When a vanadium-for-zinc substitution in ilmenite ZnSnO₃ (25% V) is calculated with DD-RSH-CAM (remark: doubtful: the step to a band edge, which was taken from another method's bands, may not hold here), the calculated widest DOS gap near the Fermi level EF is 2.958 eV. In the lab, undoped ZnSnO3 (R-3) shows a band gap of 3.7 eV (powder, optical absorption). When the Cd₃Zn₂S₂Te₃(112̄0) surface (R3m) (6.4 Å film) is calculated with LDA, the IP is 5.64 eV.